Computed values

Lu3RhO6 in P21/c; hybrid DFT (HSE06); calculated minimum direct band gap: 3.87 eV
orthorhombic bismuth selenide iodide in Pnma; hybrid DFT (HSE06); calculated minimum direct band gap: 2.21 eV [experimental value: BiSeI (Pnma): smallest direct gap 1.39 eV (film, room-temperature photoluminescence peak)]
KCuTe in P63/mmc; HSEsol; calculated minimum direct band gap: 1.63 eV; mass density: 4.54 g/cc; E_hull (compound itself excluded from the hull): -39 meV atom⁻¹
rhombohedral barium bismuth iridium oxide Ba2BiIrO6 in R-3; DFT (r2SCAN); calculated minimum direct band gap: 0.25 eV
K2SnBr6 in P21/c; hybrid DFT (HSE06); calculated minimum direct band gap: 2.74 eV
tetragonal sodium indium sulfide NaIn3S4 in I422; hybrid DFT (HSE06); calculated minimum direct band gap: 2.42 eV
Li3Co2VO6 in C2; r2SCAN+U; calculated minimum direct band gap: 1.08 eV
tetragonal cesium copper oxide Cs5CuO3 in P4/mmm; DFT (PBE); calculated minimum direct band gap: 1.23 eV
trigonal K3As2Br9 in P-3m1; hybrid DFT (HSE06); calculated minimum direct band gap: 2.41 eV
tetragonal thallium indium selenide in I4/mcm; HSEsol; calculated minimum direct band gap: 0.95 eV; calculated band gap in the presence of spin-orbit coupling: 0.74 eV; mass density: 7.25 g/cc; E_hull (compound itself excluded from the hull): -47 meV atom⁻¹ [experimental value: smallest direct gap 1.36 eV (TlSe type, single crystal, forbidden direct transition fit, optical absorption), band gap 1.2 eV (indirect), density 7.18 g/cm³ (tetragonal, single crystal, 293 K)]
TlIrO2 in R-3m; HSE06+D3; calculated minimum direct band gap: 1.04 eV; mass density: 13.30 g/cc; E_hull (compound itself excluded from the hull): 79 meV atom⁻¹
monoclinic copper niobium oxide CuNbO3 in C2/m; hybrid DFT (HSE06); calculated minimum direct band gap: 2.43 eV; mass density: 4.83 g/cc; E_hull (compound itself excluded from the hull): 12 meV atom⁻¹ [experimental value: smallest direct gap 2.09 eV (powder, diffuse reflectance)]